Crystal & Space group & Case & Theory & Remark & Result & observed \\
\hline
Ti2Mo2CN & I-4m2 & (100) surface, 8.5 Å film & DFT-PBE & - & average nearest-neighbor distance ⟨d$_{NN}$⟩ 2.024 Å; z$_{max}$ − z$_{min}$ of the slab's atomic positions 6.776 Å; minimum interatomic distance 1.975 Å & - \\
ordered PbZr$_{0.5}$Ti$_{0.5}$O$_3$ & P4/mmm & - & DFT-r2SCAN & - & hole conductivity effective mass (directional harmonic mean) 0.463 m0 & - \\
chalcopyrite-type zinc germanium phosphide & - & - & PET-OMat-S (machine-learned potential) & - & formation energy per atom -0.23 eV atom⁻¹ & formation enthalpy = -0.251 eV/atom \\
Sr$_2$Pd$_2$In & P$\bar{1}$ & substitutional Sn on the In site, 1 out of 6 & PET-MAD-S 1.6 (machine-learned potential) & - & substitution energy E$_{sub}$ -0.34 eV & - \\
MnFe$_5$ & P2/m & (100) slab, 9.6-Å-thick slab & DFT (LDA) & doubtful & density of states N(E) averaged over approximately E$_F$ ± 0.2 eV 1.261 states/eV per atom; spin polarisation of the electronic states near the Fermi level 7.98 %; maximum site-projected spin moment 2.496 μB & - \\
MoCrB$_8$ & P$\bar{1}$ & - & DFT-r2SCAN & - & calculated band gap 0.00 eV & - \\
SnPtS$_2$Se$_2$ & Pm & - & PBE+D3(BJ) & - & Voigt–Reuss–Hill shear modulus 28.47 GPa; E$_{Hill}$ 70.71 GPa; Poisson's ratio (Voigt–Reuss–Hill average) 0.242 & - \\
InGaSb2 & Pmn21 & (100) surface, 6.7 Å film & DFT-PBEsol & - & average nearest-neighbor distance ⟨d$_{NN}$⟩ 2.685 Å; z$_{max}$ − z$_{min}$ of the slab's atomic positions 5.103 Å; minimum interatomic distance 2.615 Å & - \\
tin (Sn) & Fm$\bar{3}$m & (111) slab, 5.6-Å-thick slab & DFT-PBE & - & average nearest-neighbor distance ⟨d$_{NN}$⟩ 3.240 Å; z$_{max}$ − z$_{min}$ of the slab's atomic positions 2.575 Å; minimum interatomic distance 3.240 Å & - \\
rock-salt indium arsenide & Fm$\bar{3}$m & (001) slab, 14.4-Å-thick slab & PBE+D3(BJ) & - & calculated band gap 0.00 eV & bulk InAs (F-43m): band gap = 0.41 eV (0 K, zero-temperature Varshni value quoted from the literature) \\
Hf$_3$S$_5$Te & - & neutral S vacancy (site 4 of 5) in a sheet, 27-atom supercell, referenced to the pure elements & DFT-PBE & - & E$_{form}$ 3.76 eV & - \\
Sr2HfRuO6 & I4/m, No. 87 & Pb_Sr defect, 1 in every 6 substituted & DFT-PBEsol & doubtful & density of states N(E) averaged over approximately E$_F$ ± 0.4 eV 0.300 states/eV per atom; spin polarisation of the electronic states near the Fermi level -61.72 %; total spin moment m$_s$ of the cell 6 μB & - \\
GeSiN$_2$O & Cc & - & DFT (LDA) & - & calculated band gap 3.91 eV & - \\
PbSn & Cm & - & vdW-DF-C09 & - & cell volume per atom 38.9 Å^3/atom & - \\
Ba$_3$ZrSn$_2$O$_9$ & P4/mmm & neutral Zr antisite on the Sn site, 30-atom supercell, referenced to the pure elements & PET-OMat-S (machine-learned potential) & - & E$_{form}$ -5.74 eV & - \\
In & I4/mmm & (001) surface, 13.7 Å film & optB88-vdW & - & work function φ 3.85 eV & In (I4/mmm): work function = 4.16 eV \\
Mo$_3$Co$_3$SnGeSi$_2$ & Pm & - & r2SCAN+rVV10 & doubtful: the cell and its end members may not have kept one structure & enthalpy of mixing ΔH$_{mix}$ from the Pm end members Mo$_3$Co$_3$Ge$_2$Si$_2$ and Mo$_3$Co$_3$Sn$_2$Si$_2$ 27.35 meV/atom & - \\
AuCu3Sn4 & C2/m & (010) surface, 4.2 Å film & DFT-PBEsol & - & surface formation energy 0.88 J/m² & - \\
WIr$_3$O$_8$ & Immm & substitutional Al on the Ir site (site 1 of 2), 1 out of 6 & DFT (LDA) & - & density of states N(E) averaged over approximately E$_F$ ± 0.4 eV 0.443 states/eV per atom & - \\
pyrochlore indium disilicate & - & - & SevenNet-0+D3(BJ) (machine-learned potential) & - & formation energy per atom -2.27 eV atom⁻¹ & - \\
ordered Sn$_{0.5}$Si$_{0.5}$O$_2$ & P$\bar{4}$2$_1$m & (100) slab, 9.1-Å-thick slab & PBEsol+D3(BJ) & - & CBM depth below vacuum 5.66 eV & - \\
WMo$_2$S$_4$Se$_2$ & P3m1 & neutral Mo vacancy (next to 6 S), 36-atom supercell, referenced to the pure elements & rev-vdW-DF2 & - & E$_{form}$ 6.61 eV & - \\
ordered HgSe$_{0.5}$Te$_{0.5}$ & R3m & substitutional Cu on the Hg site (next to 1 Se and 3 Te), 1 out of 14 & DFT-r2SCAN & - & cell length a 4.469 Å; lattice parameter c 21.96 Å; mean distance between the dopant and its 4 nearest neighbours 2.506 Å; per-atom volume change ΔV/V$_0$ -2.870 % & - \\
Ru & Fm-3m & V substituting for Ru, 1 in 27 & DFT-PBEsol & - & substitution energy E$_{sub}$ -0.40 eV & - \\